{"compound": "NbCo2Ag", "space_group": "P4/mmm", "system": "P4/mmm ordering, 67% unlike pairs", "method": "AM05", "DOS near E_F (about ±0.4 eV) [states/eV per atom]": 0.492}
{"compound": "CdHgV2O6", "space_group": "P1", "system": "P1 order with 50% unlike pairs", "method": "DFT-HSE06", "computed VBM–CBM gap [eV]": 2.68}
{"compound": "SbGaO2S", "space_group": "P4mm", "method": "DFT-r2SCAN", "formation energy [eV/atom]": -1.29}
{"compound": "ordered In0.8Al0.2P", "space_group": "I-4m2", "method": "DFT-HSE06", "computed VBM–CBM gap [eV]": 1.80, "experimental value": "In0.8Al0.2P (P63mc): band gap = 1.8 eV (nanostructure, 300 K, broad cathodoluminescence peak assigned to the shell)"}
{"compound": "L12 Pd3Sn", "space_group": "Pm-3m", "method": "WC", "bulk elastic modulus [GPa]": 171}
{"compound": "MgVN2", "space_group": "R-3m", "system": "spins antiparallel between neighbouring (11-20) planes", "method": "DFT-PBEsol", "magnetic moment [μB/atom]": 0.00}
{"compound": "Sr2Ca2Bi2Se", "space_group": "I4/mmm", "system": "P = 2 GPa", "method": "DFT-r2SCAN", "strong-absorption edge at α = 10 × 10⁴ cm⁻¹ [eV]": 1.634, "spectral reflectance at 589 nm [%]": 36.22, "n at 589 nm": 3.754, "imaginary refractive index (589 nm)": 0.971, "n at 193 nm": 0.991, "imaginary refractive index (193 nm)": 1.584}
{"compound": "BaSrSbI", "space_group": "R3m", "method": "TASK", "electron effective mass [m0]": 0.45}
{"compound": "CaLa2ZrO6", "space_group": "R-3", "method": "vdW-DF-cx", "formation energy [eV/atom]": -3.68}
{"compound": "Na3BrI2", "space_group": "Imm2", "method": "PET-OMat-S (machine-learned potential)", "volume [Å3/atom]": 42.5}
{"compound": "P2-NaCoO2", "method": "LDA+U", "elastic stiffness constant C33 [GPa]": 270.6, "elastic stiffness constant C44 [GPa]": 69.39, "VRH Poisson's ratio": 0.259, "polycrystalline longitudinal elastic wave velocity v_l [km/s]": 7.561, "transverse sound velocity v_t of the polycrystalline aggregate [km/s]": 4.310, "Debye temperature derived from elastic moduli [K]": 685.1}
{"compound": "HfCoNiSi3", "space_group": "R3m", "system": "+1.5% biaxial strain in the (0001) plane", "method": "PET-OMat-S (machine-learned potential)", "volume [Å3/atom]": 14.8}